[PET-OMAD-S+D3(BJ) (machine-learned potential)] NaLiAl₂Se₄ (I-4) (remark: doubtful: it relaxed to a cell whose proportions differ from the given one's by over 8%): volume = 23.2 Å³/atom
[HSE06 hybrid DFT] HfTi4C5 (I4/m), (001) surface, 8.7 Å film (remark: doubtful: it includes the strain energy of another functional's geometry): surface energy = 1.80 J/m2
[DFT (PBEsol)] NbVB (I4/mmm), neutral N interstitial, 30-atom cell, from the pure elements: formation energy = 0.65 eV
[PET-OMAD-S+D3(BJ) (machine-learned potential)] Hg₂Zn₄S₃Se₃ (P1), magnesium dopant on a zinc site (site 2 of 4), 1/8 substitution: substitution energy = -1.23 eV
[PET-OMat-S (machine-learned potential)] TiIr₃ (P6₃/mmc), vanadium dopant on a titanium site, 1/6 substitution: substitution energy = 0.67 eV
[PET-OMAD-S (machine-learned potential)] ScSbTe(100) surface (I4/mmm), 8.3 Å thin film: surface energy = 0.60 J/m2
[DFT-LDA] cubic YSn₃(111) surface, 8.0 Å thin film (remark: doubtful: it includes the strain energy of another functional's geometry): surface energy = 0.62 J/m2
[DFT-LDA] CaIrGa6 (P4/mmm): density of states within about 0.4 eV of the Fermi level = 0.331 states/eV per atom
[PET-MAD-S 1.6 (machine-learned potential)] La3As2S (P-3m1), (10-10) surface, 11.1 Å film: surface energy = 1.59 J/m2
[PET-MAD-S 1.6 (machine-learned potential)] TaW₃S₇Se (Pm), neutral selenium-on-sulfur antisite (site 2 of 7), pure-element reservoirs, 24-atom supercell (remark: doubtful: it includes the strain energy of another functional's geometry): formation energy = 0.48 eV
[HISS] In3GaAs4 (Amm2), Al substituting for Ga, 1 in 4: theoretical widest gap near the Fermi level = 1.026 eV, theoretical gap between filled and empty levels = 1.026 eV; vs experiment: undoped In3GaAs4 (alloy, F-43m): band gap = 0.57 eV (13 K, photoluminescence)
[HSE06 hybrid DFT] ZrTi₅C₆(010) surface (C2/m), 4.6 Å thin film: theoretical band gap = 0.00 eV
[HSE06 hybrid DFT] BaZn₃Ga(100) surface (I4mm), 4.5 Å thin film (remark: doubtful: it includes the strain energy of another functional's geometry): surface energy = 0.75 J/m2
[r2SCAN meta-GGA] Nb₂Ru₂CN (Imma): mean distance from C to its 6 nearest neighbours = 2.153 Å
[HSE03] Ag3Hg (Pm-3m): density of states within about 0.4 eV of the Fermi level = 0.239 states/eV per atom
[r2SCAN+D3(BJ)] LiYI₂Br₂ (P2/m): volume = 33.2 Å³/atom